{"formula": "lithium barium orthosilicate", "sg": "I-42m", "xc": "DFT (LDA)", "computed smallest direct gap [eV]": 4.661}
{"formula": "Mn2ZnAu3 intermetallic", "sg": "Cmmm", "xc": "DFT-r2SCAN", "density of states within about 0.4 eV of the Fermi level [states/eV per atom]": 0.388, "largest spin moment on one atom [μB]": 4.111}
{"formula": "GeBi2Se2Te2", "sg": "R-3m", "case": "at 2 GPa", "xc": "DFT-r2SCAN", "volume [Å³ per atom]": 27.5}
{"formula": "La4Ag3Au intermetallic", "sg": "P4/mmm", "case": "under 4 GPa", "xc": "DFT-PBEsol", "density of states within about 0.2 eV of the Fermi level [states/eV per atom]": 1.056}
{"formula": "magnesium pyrovanadate", "sg": "C2/m", "xc": "DFT-PBEsol", "remark": "doubtful", "lowest optical phonon at the zone centre (negative if imaginary) [cm⁻¹]": 82.62}
{"formula": "C2H6Zn", "sg": "P21/c", "case": "under 2 GPa", "xc": "HLE17", "remark": "doubtful", "hole mass (harmonic mean over directions) [m_e]": 2.526}
{"formula": "YCrNi6", "sg": "P4/mmm", "xc": "DFT-r2SCAN", "volume [Å³ per atom]": 12.4}
{"formula": "TaYN2O", "sg": "P4mm", "xc": "DFT-r2SCAN", "mean electron effective mass [electron masses]": 0.27}
{"formula": "C6H6N2O4S", "sg": "Cc", "xc": "r2SCAN+D3(BJ)", "volume [Å³ per atom]": 10.0, "measured": "volume 10.65 Å³/atom (291 K, diffraction)"}
{"formula": "BaReF6", "sg": "R-3", "xc": "DFT-r2SCAN", "net magnetic moment [μB per atom]": 0.38}
{"formula": "Mn5Ni intermetallic", "sg": "P-62m", "xc": "DFT-PBEsol", "computed band gap [eV]": 0.00}
{"formula": "potassium rhodium selenide KRhSe2", "sg": "R-3m", "case": "-1% strain applied along the [0001] axis", "xc": "DFT-PBEsol", "computed band gap [eV]": 0.69}
{"formula": "AgCuHgGeSe4", "sg": "Ama2", "case": "+2.4% uniaxial strain along [100]", "xc": "WC", "computed band gap [eV]": 0.00}
{"formula": "Zn3CdS3Se", "sg": "Amm2", "xc": "PET-MAD-S 1.6 (machine-learned potential)", "lowest optical phonon at the zone centre (negative if imaginary) [cm⁻¹]": 40.39}
{"formula": "La2Zn5Al3 intermetallic", "sg": "P-4m2", "case": "under 1.5 GPa", "xc": "DFT-HSE06", "volume [Å³ per atom]": 19.9}
{"formula": "SnLi4SiS6", "sg": "P1", "case": "+1.5% strain applied along the [100] axis", "xc": "r2SCANh", "computed band gap [eV]": 3.56}
{"formula": "barium hafnium manganese oxide Ba3HfMn2O9", "sg": "P3m1", "xc": "TASK", "computed band gap [eV]": 1.61}
{"formula": "SnGeSeTe", "sg": "R-3m", "case": "ordered, space group R-3m, 38% unlike pairs", "xc": "PET-MAD-S 1.6 (machine-learned potential)", "highest zone-centre vibration of the computed cell [cm⁻¹]": 178.2, "energy relative to the R-3m order with 25% unlike pairs [meV/atom]": -0.289}
{"formula": "magnesium vanadium nitride MgVN2", "sg": "P63/mmc", "xc": "AM05", "density of states within about 0.2 eV of the Fermi level [states/eV per atom]": 0.466, "spin polarisation near the Fermi level [%]": -24.81, "largest spin moment on one atom [μB]": 0.503}
{"formula": "V2WTaGeSi", "sg": "Pm", "xc": "DFT-r2SCAN", "volume [Å³ per atom]": 14.4}
{"formula": "lead germanide PbGe3", "sg": "P-4m2", "case": "cell parameters taken from SnGe3", "xc": "mBEEF", "density of states within about 0.2 eV of the Fermi level [states/eV per atom]": 0.064}
{"formula": "Sn2Cu2P3Sb", "sg": "C2", "xc": "DFT-r2SCAN", "formation energy [eV per atom]": -0.02}
{"formula": "molybdenum ruthenium silicide MoRu5Si4", "sg": "P4/mmm", "xc": "MS-B86bl", "volume [Å³ per atom]": 12.8}
{"formula": "rubidium tantalum chloride RbTaCl6", "sg": "R-3m", "xc": "DFT-HSE06", "mean electron effective mass [electron masses]": 2.10}
{"formula": "orthorhombic calcium zirconium oxide", "sg": "Pnma", "case": "under 12 GPa", "xc": "rigid-ion Morse (force field)", "volume [Å³ per atom]": 12.2, "measured": "CaZrO3 (Pnma) at ambient pressure: volume 12.87 Å³/atom (diffraction)"}
{"formula": "sodium bismuth tungsten sulfide NaBiW2S8", "sg": "C2/m", "xc": "DFT-r2SCAN", "mean electron effective mass [electron masses]": 0.56}
{"formula": "Mg3ZnHf4Co6", "sg": "Pm", "xc": "DFT-r2SCAN", "density [g/cm³]": 9.161, "mean distance to the nearest neighbour [Å]": 2.564, "lattice constant a [Å]": 7.366, "lattice constant b [Å]": 4.257, "lattice constant c [Å]": 7.390, "β of the conventional cell [°]": 109.4}
{"formula": "zirconium palladium silicide Zr2PdSi2", "sg": "Immm", "case": "under 3 GPa", "xc": "r2SCAN+rVV10", "computed band gap [eV]": 0.00}
{"formula": "TiIr intermetallic", "sg": "P4/mmm", "xc": "DFT-r2SCAN", "lattice constant a [Å]": 2.920, "lattice constant c [Å]": 3.488, "density [g/cm³]": 13.41, "mean distance to the nearest neighbour [Å]": 2.703, "shortest distance from Ti to its first shell of neighbours [Å]": 2.703, "longest distance from Ti to its first shell of neighbours [Å]": 2.920, "measured": "a = 2.948, c = 3.499 Å (diffraction)"}
{"formula": "CsAuTe", "sg": "Cmcm", "xc": "DFT-HSE06", "density [g/cm³]": 5.668, "mean distance to the nearest neighbour [Å]": 2.971, "lattice constant a [Å]": 7.734, "lattice constant b [Å]": 8.963, "lattice constant c [Å]": 7.733, "mean distance from the Te site to its 2 nearest neighbours [Å]": 2.594}
{"formula": "Fe4Co8Si3Ge", "sg": "Pm-3m", "xc": "r2SCAN-L", "volume [Å³ per atom]": 11.2}
{"formula": "barium niobium oxide Ba2Nb3O8", "sg": "C2/m", "xc": "DFT-PBEsol", "formation energy [eV per atom]": -2.77}